We ran r2SCAN shifted to the HSE06 gap on OsCs$_{2}$F$_{6}$ [I4/mmm] and found that its refractive index perpendicular to the c axis at 589 nm is 1.54 and its c-axis refractive index at 589 nm is 1.55. We ran r2SCAN shifted to the HSE06 gap on K3GaH6 [Cmc21] and found that its refractive index at 589 nm for light polarized along a is 1.69, its refractive index n$_{b}$ at 589 nm is 1.69 and its c-axis refractive index at 589 nm is 1.68. When calcite-type FeBO$_{3}$ is calculated with r2SCAN+U shifted to the HSE06 gap, the refractive index perpendicular to the c axis at 589 nm is 2.15 and the c-axis refractive index at 589 nm is 2.08. Experimentally, it has a refractive index of 2.101 (single crystal, at 1150 nm, in the basal plane, spectroscopic ellipsometry) and a refractive index of 2.022 (single crystal, at 1150 nm, along c, spectroscopic ellipsometry). We ran r2SCAN+rVV10 shifted to the HSE06 gap on C$_{16}$H$_{18}$ClN$_{3}$O [P$\bar{1}$] and found that its principal refractive index at 589 nm (44° from b) is 1.56, its refractive index at 589 nm in a direction 35° from the a axis is 1.92 and its refractive index (589 nm, 15° from c) is 2.17.